crystal & space group & case & method & remark & formation energy [eV/atom] & lab value \\
\hline
TiCo & Pnma, orthorhombic & - & SevenNet-l3i5 (machine-learned potential) & - & -0.4 & TiCo (Pm-3m): formation enthalpy = -82.6 kJ/mol (298 K, direct synthesis calorimetry) \\
Mn$_{2}$CrCGe & I4/mcm, tetragonal & - & HSE06 hybrid DFT & doubtful: it includes the strain energy of another functional's geometry & 0.4 & - \\
K2NiF4-type barium orthostannate & - & - & SevenNet-l3i5 (machine-learned potential) & - & -2.3 & - \\
Ti$_{3}$VTe$_{8}$ & R$\bar{3}$m, rhombohedral & two-dimensional structure, layer number N = 1 & HSE06+D3(BJ) & doubtful: it includes the strain energy of another functional's geometry & -0.5 & - \\
Ba$_{4}$O$_{3}$ & P$\bar{4}$3m, cubic & - & AM05 & - & -2.2 & - \\
WRh$_{3}$Al$_{2}$ & P4/mmm, tetragonal & - & r2SCAN-L & doubtful: it includes the strain energy of another functional's geometry & -0.7 & - \\
SrCa2Te3 & P-3m1 & - & DFT (PBEsol) & - & -1.7 & - \\
BaAgF6 & C2/m & - & HSE06 hybrid DFT & doubtful: it includes the strain energy of another functional's geometry & -2.0 & - \\
ZrNb$_{2}$CN$_{2}$ & P$\bar{3}$m1, trigonal & - & TM & doubtful: it includes the strain energy of another functional's geometry & -1.2 & - \\
Zr3N & R-3c & - & HSE06 hybrid DFT & doubtful: it includes the strain energy of another functional's geometry & -1.0 & - \\
tungsten dichloride dioxide (WO$_{2}$Cl$_{2}$) & Cc, monoclinic & - & rVV10 & - & -1.8 & WO2Cl2 (phase not stated): formation enthalpy = -780 kJ/mol (298 K) \\
scandium(III) selenide (Sc$_{2}$Se$_{3}$) & R$\bar{3}$c, rhombohedral & - & HSE06 hybrid DFT & - & -1.9 & - \\